Experimentally, unstrained AlAs (zinc blende, F-43m) has a highest zone-centre phonon of 363 cm⁻¹ (Raman). Calculations on the aluminum arsenide AlAs (-1.5% [110] uniaxial strain) with r2SCAN (remark: without LO-TO splitting) yield a highest optical phonon frequency at Γ of 362 cm⁻¹.

Calculations on ScSbV$_{2}$O$_{8}$ (space group P2) with PBEsol (remark: without LO-TO splitting) yield a highest optical phonon frequency at Γ of 923 cm⁻¹.

Calculations on intermetallic HfNiCuIn (space group F$\bar{4}$3m) (biaxially strained by -1% in the (001) plane) with HSE06 yield a cell volume per atom of 15.6 A^3/atom.

With PBEsol, we obtain for intermetallic BaPtCu (space group P$\bar{6}$m2) an ab-plane electron-phonon resistivity at 300 K of 9.542 uOhm cm, a ρ$_{ph}$(300 K) along c of 31.38 uOhm cm, an electron-phonon coupling parameter of 0.163 and an electronic mean free path at T = 300 K of 15.59 nm.

With SCAN+rVV10, we obtain for the zirconium tantalum aluminum carbide ZrTaAlC (space group P$\bar{6}$m2) a calculated band gap of 0.00 eV.

As measured, Rb0.5Li0.5Br (Cmcm) has a volume of 31.56 Å³/atom (diffraction). With r2SCAN+SOC, we obtain for ordered Rb$_{0.5}$Li$_{0.5}$Br (space group Immm) a cell volume per atom of 31.5 A^3/atom.

Measurements on AgAlO2 (R-3m) find an optical gap of 3.6 eV (powder, diffuse reflectance). With r2SCAN0, we obtain for delafossite AgAlO$_{2}$ (space group R$\bar{3}$m) a calculated band gap of 3.88 eV.

With LDA, we obtain for intermetallic PdAuSn (space group F$\bar{4}$3m) a heat of formation of -0.13 eV atom⁻¹.

Calculations on cubic perovskite CsCaBr3 (space group Pm-3m) (+1% uniaxial strain along [001]) with AM05 yield a calculated lowest direct band-gap energy E$_{dir}$ of 4.709 eV.

Calculations on the sodium gallium tin oxide NaGaSnO$_{4}$ (space group I$\bar{4}$) with PBEsol yield a cell volume per atom of 16.0 A^3/atom.

With HISS, we obtain for Al3GaC2O2 (space group Fmm2) a calculated band gap of 2.53 eV.

With PET-OMAD-S (machine-learned potential), we obtain for the calcium magnesium telluride Ca$_{3}$MgTe$_{4}$ (space group Pm$\bar{3}$m) a B$_{0}$ of 37 GPa.

Calculations on Ti5MoN6 (space group P-3m1) with HSE06 yield an average DOS within approximately ±0.4 eV of the Fermi level of 0.373 states/eV per atom.

With r2SCAN, we obtain for Al$_{5}$N$_{2}$AsSb$_{2}$ (space group Cm) an average DOS within approximately ±0.2 eV of the Fermi level of 0.100 states/eV per atom.

Calculations on the magnesium indium aluminum oxide MgInAlO$_{4}$ (space group Imma) with PET-MAD-S 1.6 (machine-learned potential) yield a lowest Γ-point phonon frequency excluding acoustic modes (imaginary reported as negative) of 109.2 cm⁻¹, an average lattice thermal conductivity at 300 K of 16.21 W/(m K) and an orientation-averaged phonon thermal conductivity at 300 K for isotopically pure material of 16.32 W/(m K).

With SCAN, we obtain for ordered Zn$_{0.5}$Cd$_{0.5}$Se$_{0.75}$Te$_{0.25}$ (space group Pm) (remark: doubtful: it includes the strain energy of another functional's geometry) a heat of formation of -0.61 eV atom⁻¹.

With PBEsol, we obtain for Ba$_{2}$SrSO$_{6}$ (space group Fm$\bar{3}$m) a Debye temperature derived from elastic moduli of 455.1 K.

Calculations on ordered Mg$_{0.4}$Zn$_{0.6}$S$_{0.2}$Te$_{0.8}$ (space group R3m) (biaxially strained by +0.5% in the (11$\bar{2}$0) plane) with r2SCAN yield a unit cell dimension a of 4.322 angstrom, a c-axis length of 53.09 angstrom, a density ρ of 4.586 g/cc, a nearest-neighbor distance averaged over all atoms of 2.601 angstrom, a minimum first-shell coordination distance d$_{min}$ of S of 2.457 angstrom and a largest S–ligand distance in the first coordination shell of 2.580 angstrom.

With PET-OMAD-S (machine-learned potential), we obtain for the zirconium molybdenum carbide Zr$_{3}$Mo$_{3}$C$_{4}$ (space group C2) a B$_{0}$ of 223 GPa.

With PET-MAD-S 1.6+D3(BJ) (machine-learned potential), we obtain for Y3Se2SF3 (space group R32) a heat of formation of -3.29 eV atom⁻¹.

With PBEsol, we obtain for GeTiO$_{4}$ (space group C222$_{1}$) (remark: without LO-TO splitting) a highest optical phonon frequency at Γ of 998 cm⁻¹.

With r2SCAN, we obtain for CdBe$_{7}$S$_{5}$Se$_{3}$ (space group P3m1) ((0001) biaxial strain, ε$_{∥}$ = +1.5%, ε$_{⊥}$ = 0) an ε$_{s}$ of 8.0.

Calculations on Ca$_{3}$Sb$_{2}$S$_{4}$Te$_{2}$ (space group R$\bar{3}$m) with LDA yield a hole conductivity effective mass (directional harmonic mean) of 0.757 m₀.

With vdW-DF3-opt1, we obtain for NbAg5 (space group P4/mmm) a heat of formation of 0.08 eV atom⁻¹.